Q: What does DFT (PBEsol) give for Hg7Cd5S12 (space group Pm, No. 6)?
A: The average volume per atom is 25.2 Å³/atom.

Task: estimate the SevenNet-l3i5 (machine-learned potential) result for ZrSrO3 (space group C2/c, No. 15).
Answer: average volume per atom 16.0 Å³/atom
As measured, ZrSrO3 (Pnma) has a volume of 13.79 Å³/atom (diffraction).

Task: estimate the DFT (PBEsol) result for W3Nb4 (space group Fmmm, No. 69) (remark: doubtful: it relaxed to a cell whose proportions differ from the given one's by over 8%).
Answer: average volume per atom 16.6 Å³/atom

Q: What does TM give for Sn2Se3 (space group R-3c, No. 167)?
A: The average volume per atom is 27.1 Å³/atom.

Task: estimate the PET-OMat-S (machine-learned potential) result for Tl2VF4 (space group I4/mmm, No. 139) (remark: doubtful: a reported test of magnetic order or of stability may not show what is said of it).
Answer: average volume per atom 18.2 Å³/atom

Q: What does B3PW91 give for Al6N4AsP (space group Cm, No. 8)?
A: The average volume per atom is 13.2 Å³/atom.

Q: What does DFT (PBEsol) give for NdTeCl (space group P4/nmm, No. 129)?
A: The average volume per atom is 26.1 Å³/atom.

Q: What does HSE06+D3(BJ) give for ScAsS3 (space group P2_1/m, No. 11)?
A: The average volume per atom is 20.3 Å³/atom.

Q: What does MACE-MPA-0 (machine-learned potential) give for W2Mo13 (space group P-1)?
A: The average volume per atom is 15.7 Å³/atom.

Task: estimate the DFT (r2SCAN) result for YSc3GeBiTe2 (space group Pm, No. 6).
Answer: average volume per atom 26.0 Å³/atom

Task: estimate the AM05 result for Al3NiCuIrY3 (space group P-6, No. 174).
Answer: average volume per atom 18.5 Å³/atom

Task: estimate the r2SCAN+rVV10 result for Hf2TaS4Se2 (space group Cm, No. 8).
Answer: average volume per atom 22.3 Å³/atom

Q: What does DFT (PBEsol) give for CsCl-type CaHg (space group Pm-3m)?
A: The average volume per atom is 25.7 Å³/atom.

Task: estimate the DFT (r2SCAN) result for Na4Lu4Se5S3 (space group Cm).
Answer: average volume per atom 23.5 Å³/atom

Task: estimate the AM05 result for Ta2Sr3O8 (space group R-3m, No. 166).
Answer: average volume per atom 15.5 Å³/atom

Q: What does DFT (PBEsol) give for Ge3SSeTe (space group Cm, No. 8)?
A: The average volume per atom is 22.3 Å³/atom.

Task: estimate the DFT (r2SCAN) result for GaScMg (space group Pnma, No. 62).
Answer: average volume per atom 20.0 Å³/atom

Q: What does rVV10 give for ReMo3WS10 (space group Cm, No. 8)?
A: The average volume per atom is 18.5 Å³/atom.

Q: What does hybrid DFT (HSE06) give for ordered K0.25Na1.75O (space group Imm2, No. 44)?
A: The average volume per atom is 17.5 Å³/atom.

Task: estimate the DFT (PBEsol) result for Al3RhNb2 (space group P6_3/mmc, No. 194).
Answer: average volume per atom 15.2 Å³/atom

Task: estimate the optB86b-vdW result for Sb4Te3SeBr4 (space group P3m1, No. 156).
Answer: average volume per atom 32.2 Å³/atom

Task: estimate the hybrid DFT (HSE06) result for Ga6PtNi3La (space group Amm2, No. 38).
Answer: average volume per atom 15.6 Å³/atom

Task: estimate the PET-OMat-S (machine-learned potential) result for Ni2PtFe (space group I4/mmm, No. 139).
Answer: average volume per atom 11.9 Å³/atom

Task: estimate the DFT (r2SCAN) result for Al5GaN5As (space group Cm, No. 8).
Answer: average volume per atom 12.2 Å³/atom